Mo was studied in DFT-r2SCAN, where its elastic constant C44 equals 107.3 GPa, its Poisson's ratio (Hill average) equals 0.297, its longitudinal speed of sound in a polycrystal equals 6.611 km/s, its transverse speed of sound in a polycrystal equals 3.549 km/s and its elastic Debye temperature equals 471.2 K. Experiment gives it a C44 of 109 GPa (bcc, single crystal, 300 K), a Poisson's ratio of 0.32 (isotropic), a longitudinal speed of sound of 6.25 km/s (polycrystal, 295 K), a transverse speed of sound of 3.35 km/s (bcc) and a Debye temperature of 460 K (calorimetric, low-temperature specific heat).
Within MACE-MPA-0 (machine-learned potential), rhombohedral CdMnSe2 (R-3m) is found to have an elastic constant C44 of 25.29 GPa.
Within PET-MAD-S 1.6 (machine-learned potential), tetragonal RbGaF4 (I-4m2) (at the lattice parameters of CsGaF4) is found to have an elastic constant C44 of 1.13 GPa.
MgCu5S3Se3 (P3m1) was studied in PET-MAD-S 1.6 (machine-learned potential), where its elastic constant C44 equals 14.15 GPa, its Poisson's ratio (Hill average) equals 0.390, its longitudinal speed of sound in a polycrystal equals 4.576 km/s, its transverse speed of sound in a polycrystal equals 1.942 km/s and its elastic Debye temperature equals 242.9 K.
AlCo6InN2 (P4/mmm) was studied in PET-OMat-S (machine-learned potential), where its elastic constant C44 equals 72.14 GPa.
tetragonal TaRuN (P4/nmm) was studied in PET-OMat-S (machine-learned potential), where its elastic constant C44 equals 136.6 GPa, its Poisson's ratio (Hill average) equals 0.262, its longitudinal speed of sound in a polycrystal equals 6.097 km/s, its transverse speed of sound in a polycrystal equals 3.462 km/s and its elastic Debye temperature equals 498.1 K.
tetragonal Ti2CoCu (P4/mmm) was studied in PET-OMat-S (machine-learned potential), where its elastic constant C44 equals 64.70 GPa, its Poisson's ratio (Hill average) equals 0.376, its longitudinal speed of sound in a polycrystal equals 5.507 km/s, its transverse speed of sound in a polycrystal equals 2.455 km/s and its elastic Debye temperature equals 344.2 K.
Within DFT-PBEsol, CsSnI2Br perovskite (P4/mmm) is found to have an elastic constant C44 of 4.82 GPa, a Poisson's ratio (Hill average) of 0.305, a longitudinal speed of sound in a polycrystal of 2.643 km/s, a transverse speed of sound in a polycrystal of 1.401 km/s and an elastic Debye temperature of 132.1 K.
rock-salt HfN was studied in revPBE, where its elastic constant C44 equals 113.5 GPa, its Poisson's ratio (Hill average) equals 0.259, its longitudinal speed of sound in a polycrystal equals 5.841 km/s, its transverse speed of sound in a polycrystal equals 3.332 km/s and its elastic Debye temperature equals 483.6 K. As measured, HfN (Fm-3m) has a C44 of 150 GPa (295 K, neutron scattering), a Poisson's ratio of 0.28 (sound velocity) and a Debye temperature of 421 K (B1, calorimetric, computed per mole of metal atoms, not per mole of all atoms, low-temperature specific heat).
cubic OsRhAl2 (Fm-3m) was studied in DFT-PBE, where its elastic constant C44 equals 134.8 GPa, its Poisson's ratio (Hill average) equals 0.256, its longitudinal speed of sound in a polycrystal equals 6.100 km/s, its transverse speed of sound in a polycrystal equals 3.492 km/s and its elastic Debye temperature equals 482.6 K.
Within PET-OMAD-S (machine-learned potential), rhombohedral Sc3In3GaN7 (R3m) is found to have an elastic constant C44 of 102.6 GPa, a Poisson's ratio (Hill average) of 0.255, a longitudinal speed of sound in a polycrystal of 7.123 km/s, a transverse speed of sound in a polycrystal of 4.088 km/s and an elastic Debye temperature of 598.7 K.
hexagonal RbGaTe2 (P63/mmc) was studied in DFT-PBEsol, where its elastic constant C44 equals 12.41 GPa, its Poisson's ratio (Hill average) equals 0.348, its longitudinal speed of sound in a polycrystal equals 2.926 km/s, its transverse speed of sound in a polycrystal equals 1.412 km/s and its elastic Debye temperature equals 149.5 K.
Within Stillinger-Weber (force field), trigonal Cd2HgSTe2 (P3m1) is found to have an elastic constant C44 of 19.75 GPa, a Poisson's ratio (Hill average) of 0.305, a longitudinal speed of sound in a polycrystal of 3.442 km/s, a transverse speed of sound in a polycrystal of 1.825 km/s and an elastic Debye temperature of 194.0 K.
Within PET-OMat-S (machine-learned potential), tetragonal MnCoB2 (I-4m2) is found to have an elastic constant C44 of 174.8 GPa.
tetragonal LiZnPTe4 (I-4) was studied in PET-MAD-S 1.6 (machine-learned potential), where its elastic constant C44 equals 16.46 GPa, its Poisson's ratio (Hill average) equals 0.283, its longitudinal speed of sound in a polycrystal equals 2.821 km/s, its transverse speed of sound in a polycrystal equals 1.553 km/s and its elastic Debye temperature equals 163.2 K.
Within PET-OMAD-S (machine-learned potential), rhombohedral Ti3SiS8 (R-3m) is found to have an elastic constant C44 of 26.64 GPa, a Poisson's ratio (Hill average) of 0.249, a longitudinal speed of sound in a polycrystal of 5.396 km/s, a transverse speed of sound in a polycrystal of 3.120 km/s and an elastic Debye temperature of 390.6 K.
rhombohedral In2GaAlS6 (R3) was studied in SevenNet-l3i5 (machine-learned potential), where its elastic constant C44 equals 16.46 GPa, its Poisson's ratio (Hill average) equals 0.361, its longitudinal speed of sound in a polycrystal equals 5.212 km/s, its transverse speed of sound in a polycrystal equals 2.431 km/s and its elastic Debye temperature equals 297.8 K.
rhombohedral InB6Sb7 (R3m) was studied in PET-OMat-S (machine-learned potential), where its elastic constant C44 equals 1.27 GPa and its Poisson's ratio (Hill average) equals 0.370.
Within DFT-PBEsol, Pd (Fm-3m) is found to have an elastic constant C44 of 77.62 GPa, a Poisson's ratio (Hill average) of 0.380, a longitudinal speed of sound in a polycrystal of 4.796 km/s, a transverse speed of sound in a polycrystal of 2.113 km/s and an elastic Debye temperature of 290.5 K. In the lab, it shows a C44 of 71.1 GPa (single crystal), a Poisson's ratio of 0.39 (fcc, 298 K, annealed), a longitudinal speed of sound of 4.68 km/s, a transverse speed of sound of 1900 m/s (fcc) and a Debye temperature of 275 K (fcc, 298 K, calorimetric).
Ti2NbMoC4 (R3m) was studied in PET-OMat-S (machine-learned potential), where its elastic constant C44 equals 189.0 GPa, its Poisson's ratio (Hill average) equals 0.248, its longitudinal speed of sound in a polycrystal equals 8.795 km/s, its transverse speed of sound in a polycrystal equals 5.090 km/s and its elastic Debye temperature equals 766.8 K.
rhombohedral In2Ga5As7 (R3m) was studied in GFN1-xTB (tight binding), where its elastic constant C44 equals 20.67 GPa.
Within Stillinger-Weber (force field), trigonal Zn4S3Se (P3m1) is found to have an elastic constant C44 of 26.69 GPa, a Poisson's ratio (Hill average) of 0.347, a longitudinal speed of sound in a polycrystal of 5.261 km/s, a transverse speed of sound in a polycrystal of 2.543 km/s and an elastic Debye temperature of 310.5 K.
Within DFT-PBEsol, bct Sn (I4/mmm) is found to have an elastic constant C44 of 24.03 GPa.
4H-ZnS (relaxed from P63mc polymorph 1) was studied in SevenNet-l3i5+D3(BJ) (machine-learned potential), where its elastic constant C44 equals 25.07 GPa and its energy relative to the wurtzite structure equals -4.37 meV/atom.